trigonal iridium ditelluride by r2SCAN+rVV10, for the best-conducting or the mean polarisation (remark: above a zero of ε1 at 1.93 eV that is too damped to count) => lowest plasmon energy ħω_p (highest-conductivity or averaged polarization) 8.69 eV
cubic Pd2GaSi in #225 by r2SCAN meta-GGA => ω_log (r2SCAN) 9.1 meV, clean-limit London penetration depth (r2SCAN) 38 nm, clean-limit coherence length (r2SCAN) 130 nm, relative width of the superconducting gap distribution on the Fermi surface (r2SCAN functional) 40 %, λ⟨ω²⟩ (r2SCAN) 151 meV²
hexagonal ThIr3B2 in #191 by r2SCAN, from the optical spectrum => free-carrier plasma frequency ω_p 4.97 eV
monoclinic LuIn4P5S20 in #5 by r2SCAN+rVV10 => mean atomic volume 24.1 Å³ per atom
trigonal KCu3S2 in #164 by HSE06 hybrid DFT => calculated energy band gap 2.61 eV [observed: KCu3S2 (C2/m): band gap 1.46 eV (powder, UV-vis absorption)]
half-Heusler LiCdSb by r2SCAN meta-GGA => electronic part of the relative permittivity (ε_el) 12.31
CaY3Au4 in Im-3m by DFT (PBE) => E_f -0.86 eV/atom
orthorhombic SrCaSn in #62, temperature: 600, doping: 18 by scattering in proportion to the density of states in r2SCAN with spin-orbit coupling => Seebeck coefficient α (n-type, carrier concentration 10¹⁸/cm³, 600 K, τ(E) ∝ 1/DOS(E)) -390 μV K⁻¹, thermoelectric power at a hole density of 10¹⁸ cm⁻³ and 600 K for a relaxation time inversely proportional to the density of states 106 μV K⁻¹
orthorhombic BaThS3 in #63 by a calculation of effective masses (r2SCAN on HSE06's structure, without spin-orbit coupling) => effective hole mass m_h* along the direction of smallest mass 1.05 mₑ, largest principal effective mass of holes 3.72 mₑ, VB1–VB2 splitting at the VBM 0.00 eV, smallest vertical gap to the next band up among states near the conduction band edge 0.44 eV, minimum splitting between the top two valence bands near the VBM 0.00 eV
rhombohedral KAcS2 in #166 by Pollmann-Büttner model on r2SCAN+rVV10, with the ions' screening => direct exciton binding energy including phonon screening 0.2092 eV, exciton radius for the direct transition with phonon screening 4.8 angstrom
monoclinic LuWSe2Br3 in #5 by r2SCAN+rVV10 with independent particles and HSE06's gap => high-frequency dielectric constant ε_∞ in the independent-particle approximation 6.32, spread in the absorption edge across light polarizations 1.45 eV, maximum theoretical power conversion efficiency (PCE) of a solar absorber layer 500 nm thick 25.7 %, optical absorption coefficient α at 589 nm 6.09 per μm
AgPb2InS4 in C2/m by r2SCAN meta-GGA (remark: without LO-TO splitting) => highest Γ-point phonon frequency 267 cm⁻¹